First-principles data

When rock-salt EuSe is calculated with B3LYP, the shear modulus (isotropic average) is 29.1 GPa, the polycrystalline Young's modulus E is 70.6 GPa, the effective isotropic Poisson ratio is 0.213, the C11 is 94.4 GPa, the C12 is 14.3 GPa and the C13 is 14.3 GPa. In experiments on it, the C11 is 116 GPa (cubic, 77 K) and the C12 is 12 GPa (cubic, 77 K).
When AsSe₃Tl₃ (No. 160) is calculated with LAK, the shear modulus (isotropic average) is 3.94 GPa, the polycrystalline Young's modulus E is 11.0 GPa, the effective isotropic Poisson ratio is 0.390, the C11 is 21.3 GPa, the C12 is 13.8 GPa and the C13 is 14.2 GPa. When it is measured, the C11 is 33.9 GPa (acoustic velocity).